First-principles data

| formula | space group | system | method | remark | result | measured |
|---|---|---|---|---|---|---|
| thallium calcium oxide Tl2CaO2 | R-3m, No. 166 | - | HSE | - | calculated band gap 2.33 eV | - |
| Ce3(PO4)4 | P-1, No. 2 | - | r2SCAN+U | - | density 4.65 g/cm³; energy relative to the most stable decomposition products 21 meV/atom | - |
| sodium palladium silicide NaPd2Si2 | I4/mmm, No. 139 | (001) slab, sites: 2 | RPA, on RPBE's structures | - | H adsorption energy (RPA) -0.08 eV; RPA adsorption energy of CO 0.08 eV; RPA adsorption energy of H relative to that of CO -0.16 eV | - |
| mullite-type Bi2Fe4O9 | - | - | HSE | - | calculated E_g^dir 3.60 eV; density 6.36 g/cm³; energy relative to the most stable decomposition products -17 meV/atom | density = 6530 kg/m³, or 6.53 g/cm³; Bi2Fe4O9 (Pbam): smallest direct gap = 2.8 eV (film, optical) |
| Sc11Te12Se6 | C2/m | (001) surface | r2SCAN+rVV10 | - | surface energy 0.14 J/m² | - |
| ordered Mg0.8Cd0.2Te | I-4, No. 82 | - | r2SCAN+rVV10 | - | bulk modulus B 39 GPa | - |
| intermetallic Mn2FeRh3(11-20) slab | P-3m1, No. 164 | - | r²SCAN | - | E_vac − E_F 4.49 eV | - |
| ReIr2 | Cmcm | - | r²SCAN | - | mean E_vac for a set of vacancies 2.24 eV | - |
| In2SeS2 | R3m | - | r²SCAN | - | bulk modulus B 27 GPa | - |
| mercury tin sulfide Hg2SnS4 | I-4, No. 82 | - | HSE | - | calculated E_g^dir 1.65 eV | - |
| GeS | R3m, No. 160 | - | HSE | - | calculated E_g^dir 0.62 eV | GeS (Pnma): smallest direct gap = 1.59 eV (single crystal, 295 K, photoreflectance) |
| niobium molybdenum oxide Nb18Mo2O51 | C2/m, No. 12 | - | GGA-PBEsol | - | V/N 14.3 Å³ per atom | - |
| NaAgSnTe2 | Pnma | - | r2SCAN+rVV10 | - | density 5.82 g/cm³; energy relative to the most stable decomposition products 41 meV/atom; cohesive energy 2.99 eV atom⁻¹ | - |
| Lu2Sc2O4(OH)2Se | R3m, No. 160 | - | G0W0 with spin-orbit coupling | - | calculated band gap 2.89 eV | - |
| iron oxide Fe15O16 | P-1, No. 2 | (001) slab | r2SCAN+U+rVV10 | - | ionisation energy 4.64 eV | - |
| intermetallic MoBe2(103) slab | I4/mmm, No. 139 | - | r²SCAN | - | E_vac − E_F 4.97 eV | - |
| LaPrNi8Ru2 | Pmmm | - | r²SCAN | 4f moments left out | magnetic moment 0.52 Bohr magnetons per atom | - |
| palladium antimonide PdSb2 | Pa-3, No. 205 | (100) slab | r²SCAN | - | E_vac − E_F 4.57 eV | - |
| cubic pyrochlore AgSbO3 | - | ion: Ag, by: vacancy, directions: 1 | a learned potential (on structures that it relaxed and DFT didn't) | - | Ag vacancy migration barrier along the lowest-energy path (machine-learning potential) 0.53 eV | - |
| chalcopyrite-ordered In0.5Ga0.5As | - | temperature: 300, bands: hse06, doping: 19 | Boltzmann transport at a constant relaxation time (r2SCAN's bands fitted to HSE06's, with spin-orbit coupling) | - | thermoelectric power from the band structure alone for 10¹⁹ holes/cm³ at 300 K 246 μV/K; hole conductivity effective mass at 300 K and a carrier concentration of 10¹⁹ cm⁻³ 0.43 m_e; p-type complexity factor N_v*K* at 300 K and p = 10¹⁹ cm⁻³ 1.9; p-type power factor maximised over carrier concentration at 300 K for a 10 fs scattering time 5.5 μW/(cm K²); p-type PF_max (best axis, 300 K, τ = 10 fs) 5.6 μW/(cm K²); ratio of the maximum p-type power factor along the best axis to the worst-axis power factor at the same carrier concentration and 300 K 1.0 | - |
| CoNi4Cu11 | R3m | - | r²SCAN | - | modulus of rigidity 68 GPa; E 180 GPa | - |
| LiRh7O12 | R3 | - | r²SCAN | the magnetic order is undecided | largest local moment 0.21 μB; magnetization 0.00 T; absolute DOS spin polarization at E_F 0.00 %; E(lowest non-FM order) − E(FM) -2 meV per magnetic atom | - |
| cesium scandium telluride CsSc3Te5 | C2/m, No. 12 | - | r²SCAN | - | density 4.96 g/cm³; energy relative to the most stable decomposition products 9 meV/atom; cohesive energy 4.16 eV atom⁻¹ | - |
| intermetallic HoPdGa2 | Cmcm, No. 63 | - | r²SCAN | - | bulk modulus B 110 GPa | - |